ScAlN2 in R-3m, (10-10) surface, 3.5 Å film by HSE => electron affinity (EA) 2.32 eV
GeSi2 in P3m1, No. 156, In-for-Ge substitution (site 2 of 2), 1 in 8 by r²SCAN (remark: doubtful) => total magnetic moment per cell 0.220 μ_B, maximum local spin moment 0.017 μ_B
ScIn3O6 in R3, No. 146 by DFT-LDA => mean atomic volume 12.2 Å3/atom
ordered Ge0.5Si2.5N4 in Pm, No. 6, neutral vacant N site (site 7 of 8), 28-atom cell by GGA-PBE (remark: doubtful) => total magnetic moment per cell 0.500 μ_B, maximum local spin moment 0.036 μ_B
ordered Al0.75Ga0.25N in Pm-3m, No. 221 by HSE (remark: doubtful: it includes the strain energy of another functional's geometry) => energy relative to the composition-weighted average of AlN and GaN in their Fm-3m forms 29.59 meV atom⁻¹
LiBC5 in Amm2, No. 38, (010) face, 7.6 Å film by GGA-PBE => nearest-neighbor distance averaged over all atoms 1.499 Å, slab thickness between the outermost nuclei 6.455 Å, smallest interatomic separation 1.252 Å
pyrite-type PdSe2, (100) face, 12.6 Å film by GGA-PBEsol => calculated energy gap 0.00 eV; vs measured: bulk PdSe2 (Pbca): band gap = 0.4 eV (thermal gap)
Sn4Hf3GeN8 in Pm, No. 6 by HSE06@PBE => calculated energy gap 1.82 eV
HfSiO4 in Cmmm, (010) surface, 13.1 Å film by MS2 => electron affinity (EA) 5.58 eV
ZnSe, (110) thin film, about 10 Å thick, with O for the outermost Se by HSE06@PBE => electron affinity (EA) 4.55 eV
Sc2CO in P-6m2, No. 187, (11-20) face, 5.7 Å film by GGA-PBEsol => nearest-neighbor distance averaged over all atoms 2.093 Å, slab thickness between the outermost nuclei 3.764 Å, smallest interatomic separation 2.052 Å
Ga3P2N in Cc, No. 9 by PET-MAD-S 1.6 (machine-learned potential) => E_form -0.44 eV atom⁻¹
Zr3GeO8 in I-42m, No. 121, Nb-for-Zr substitution (4-fold site), 1 in 6 by GGA-PBEsol => calculated maximum gap around the Fermi energy 3.112 eV, calculated energy separation between the highest filled and lowest empty states 0.000 eV
TiZrCN in P4/mmm, No. 123 by GGA-PBEsol => θD from the mean sound velocity 809.2 K
BaSrZrSnO6 in F-43m, No. 216 by GGA-PBEsol => mean electronic dielectric constant ε∞ 4.486, directionally averaged long-wavelength refractive index 2.118, Δn (ne − no) 0.000
CrGeTe2 in Pnnm, No. 58 by HSE => calculated energy gap 0.00 eV
CoNiSi2 in P21, No. 4, (100) face, 8.8 Å film by GGA-PBEsol => electronic density of states near the Fermi level (within about 0.2 eV) 0.563 states/eV per atom
RuCo in P2/m, No. 10, (001) face, 12.7 Å film by PW91 (remark: doubtful) => E_vac − EF 4.77 eV
ordered TaMoSe2.5S1.5, 2D sheet by GGA-PBE (remark: doubtful: it includes the strain energy of another functional's geometry) => E_form -0.81 eV atom⁻¹
brucite MgH2O2 by PBEsol+D3 => mean atomic volume 7.5 Å3/atom; vs measured: volume = 8.15 Å³/atom (diffraction)
Ga2AlPAs2 in Imm2, No. 44, (010) face, 17.8 Å film by GGA-PBEsol => IP 5.15 eV
ordered Sc0.75Al0.25N in C2/m, No. 12, (010) face, 7.7 Å film by GGA-PBEsol => IP 3.49 eV
BiSbTe3 in R3m, No. 160, 2D sheet, 3 layers by r2SCAN+D4 (remark: doubtful) => IP 4.86 eV
Na3Ba3BiP2 in P-6 by DFT-LDA => E_form -0.88 eV atom⁻¹
KAlF4 in I-4m2, (100) surface, 7.3 Å film by GGA-PBE => electron affinity (EA) 2.68 eV
TiN, P-for-N substitution, 1 in 16 by GGA-PBE => electronic density of states near the Fermi level (within about 0.4 eV) 0.429 states/eV per atom
Hg2ZnTe3 in C2, No. 5, neutral vacant Zn site, 24-atom cell by GGA-PBEsol => mean radial displacement of the defect's first coordination shell (positive outward) -0.091 Å, maximum host-atom displacement Δr_max 0.530 Å
Ni4Al2BiSb in Pm, No. 6 by PET-OMat-S (machine-learned potential) => energy relative to the composition-weighted average of Ni2AlBi and Ni2AlSb in their Pmn21 forms 14.10 meV atom⁻¹
rutile GeO2, Sb-for-Ge substitution, 1 in 8 by SevenNet-0 (machine-learned potential) => substitution energy E_sub 1.56 eV
CdCl2-type NiCl2, 2D sheet, 2 layers by DFT-LDA => maximum local spin moment 1.412 μ_B
ordered Hf0.5Zr0.5O2 in Pc, No. 7, (010) face, 5.2 Å film by revTPSS => calculated minimum direct band gap 4.196 eV
CrH2 in Fm-3m, No. 225 by GGA-PBEsol (remark: not the ground state) => electronic density of states near the Fermi level (within about 0.4 eV) 0.635 states/eV per atom, spin polarisation near the Fermi level 18.59 %, maximum local spin moment 0.815 μ_B